{"compound": "GeSi5", "space_group": "I-4m2", "system": "P = 4 GPa", "method": "PET-OMAD-S (machine-learned potential)", "lowest optical phonon at the zone centre (negative if imaginary) [cm⁻¹]": 97.56}
{"compound": "BiSbSe2Te", "space_group": "R3m", "system": "+2.4% (0001) biaxial strain", "method": "GW (G0W0@PBE)", "calculated smallest direct gap [eV]": 0.505, "measured": "unstrained BiSbSe2Te (tetradymite solid solution, R-3m): band gap 0.3 eV (77 K, scanning tunneling spectroscopy)"}
{"compound": "ordered Mg0.5Zn0.5O", "space_group": "P3m1", "method": "DFT (PBEsol)", "energy relative to the P-3m1 order [meV/atom]": -1.681}
{"compound": "HoIn2Ni9", "space_group": "P4/mbm", "method": "DFT (PBE)", "volume [Å³ per atom]": 14}